{"compound": "Ni6Pd2Pt", "space_group": "C2/m, #12", "method": "MACE-MPA-0 (machine-learned potential)", "energy of formation [eV per atom]": -0.01}
{"compound": "aluminum arsenide", "space_group": "Pa-3, #205", "method": "DFT-LDA", "volume [Å³ per atom]": 20.5, "measured": "AlAs (F-43m): volume 22.67 Å³/atom (diffraction)"}
{"compound": "cubic perovskite URbO3", "method": "LDA+U", "volume [Å³ per atom]": 16.2, "measured": "volume 16.15 Å³/atom (diffraction)"}
{"compound": "Co2Sc2Mg3", "space_group": "C2/m, #12", "method": "r²SCAN", "lattice constant a [Å]": 9.652, "lattice constant b [Å]": 4.012, "lattice constant c [Å]": 6.707, "density [g/cm³]": 3.624, "mean distance to the nearest neighbour [Å]": 2.518, "β of the conventional cell [°]": 97.98}
{"compound": "Al2WTi2", "space_group": "C2/m, #12", "system": "under an applied pressure of 5 GPa", "method": "GGA-PBEsol", "theoretical band gap [eV]": 0.00}
{"compound": "Fe3Co3Ni", "space_group": "I4mm", "method": "GGA-PBEsol", "density of states within about 0.2 eV of the Fermi level [states/eV per atom]": 0.971, "spin polarisation near the Fermi level [%]": -44.45, "shear modulus (Hill average) [GPa]": 78.84, "Young's modulus (Hill average) [GPa]": 210.9, "elastic constant C11 [GPa]": 393.5, "elastic constant C12 [GPa]": 88.63}
{"compound": "Ba4PbSeI2", "space_group": "P2/m", "method": "HSE", "theoretical band gap [eV]": 0.15}
{"compound": "Ca2In", "space_group": "P-62m", "method": "BEEF-vdW", "energy of formation [eV per atom]": -0.34}
{"compound": "VNiSc2O6", "space_group": "R3, #146", "method": "MACE-MPA-0 (machine-learned potential)", "bulk modulus [GPa]": 177}
{"compound": "SnAl2Mn", "space_group": "P63/mmc, #194", "method": "GGA-PBEsol", "energy of formation [eV per atom]": 0.01}
{"compound": "Mg4HgO5", "space_group": "I4/mmm, #139", "method": "MACE-MPA-0 (machine-learned potential)", "lowest optical phonon at the zone centre (negative if imaginary) [cm⁻¹]": -110.0}
{"compound": "Mg2AsBiO6", "space_group": "R3, #146", "system": "keeping the Mg2ScBiO6 lattice", "method": "mBJ", "hole mass (harmonic mean over directions) [m_e]": 2.894}
{"compound": "In2Ru8NbSc5", "space_group": "P2/m, #10", "method": "MACE-MPA-0 (machine-learned potential)", "energy of formation [eV per atom]": -0.43}
{"compound": "Bi4Se7S", "space_group": "Cm", "method": "r2SCAN+D3(BJ)", "remark": "doubtful", "mean electron mass [electron masses]": 0.24}
{"compound": "GeSiO3", "space_group": "Pm-3m, #221", "method": "r²SCAN", "onset of strong absorption (10 per μm) [eV]": 3.787, "reflectance at 589 nm [%]": 20.37, "refractive index at 589 nm": 2.645, "extinction coefficient at 589 nm": 0.000, "refractive index at 193 nm": 2.014, "extinction coefficient at 193 nm": 1.786}
{"compound": "2H-tungsten ditelluride", "space_group": "P63/mmc, #194", "system": "uniaxial strain ε = +1.5% along [11-20]", "method": "r2SCAN+rVV10", "lattice constant a [Å]": 3.551, "lattice constant c [Å]": 14.20, "density [g/cm³]": 9.320, "mean distance to the nearest neighbour [Å]": 2.723, "shortest distance from Te to its first shell of neighbours [Å]": 2.723, "longest distance from Te to its first shell of neighbours [Å]": 2.734, "measured": "unstrained WTe2 (orthorhombic, Pmn21): density 9.49 g/cm³"}